Calculated properties

crystal, space group, case, theory, calculated VBM–CBM gap [eV], experimental value
Ge₂Si(112̄0) slab, P3m1, "d_slab = 7.9 Å, hydrogen termination", HSE06@PBE, 1.83, -
NaLi₃I₄, Pm3̄m, -, PBE, 4.17, -
InGa₂N₃(010) slab, Cm, thickness t = 10.0 Å, HSE06@PBE, 1.70, -
Ga2SeS, P3m1, -, HSE06@PBE, 2.04, -
InGa2As3, Imm2, "(100) surface, 4.1 Å film", HSE06@PBE, 2.17, -
Li₄AlGa₃C₄, P4̄3m, -, r2SCAN+D3(BJ), 1.45, -
BiIr₂NbS₈, Pmn2₁, "nanosheet, 1-layer slab", HSE06, 0.89, -
Ga₃AlN₃P(010) slab, Cm, thickness t = 8.3 Å, rev-vdW-DF2, 1.19, -
Pd₄SeS₇, R3, -, PBEsol, 0.00, -
InGaSSe, Cm, "sheet, 1 layer", PBE+D3(BJ), 1.87, -
CdP₂SnS₆, R3̄, "nanosheet, number of layers: 3", HSE06@PBE, 2.25, -
CdZnSe2, P3m1, "(11-20) surface, 8.3 Å film", PBEsol, 1.76, "bulk CdZnSe2 (alloy, F-43m): band gap = 2.1 eV (experimental value quoted from Adachi's 2009 compilation)"
SnBiSbTe₄, R3m, -, WC, 0.24, -
TiW6, C2/m, -, LDA, 0.00, -
rock-salt PbTe, Fm-3m, -, HSEsol, 1.02, band gap = 0.3 eV (298 K)
monoclinic InGaO₃(100) slab, C2/m, thickness t = 19.1 Å, LDA, 1.62, "bulk InGaO3 (β-Ga2O3 type, C2/m): band gap = 3.3 eV (approximate)"
SnGeO₄, Cmmm, -, PBEsol, 0.91, -
Sc₂AlN₃(101̄0) slab, P3̄m1, thickness t = 10.8 Å, PBEsol, 0.95, -
ScInGe₂O₇, C2, -, HSE06, 4.46, -
CdPb, P-6m2, "(11-20) surface, 8.5 Å film", PW91, 0.00, -
GeBiSbTe₄, R3m, "nanosheet, 1-layer slab", optB88-vdW, 0.96, "bulk GeBiSbTe4 (trigonal, R-3m): band gap = 0.2 eV"
Al₄ZrTiO₁₀, Amm2, -, AM05+U, 3.57, -
CuAu-ordered Ga₂PAs, -, -, HSE06, 1.71, "Ga2PAs (alloy, F-43m): band gap = 2.0 eV (300 K)"
Hf₂VS₄Se₂, Cm, "nanosheet, 1-layer slab", LDA, 0.00, -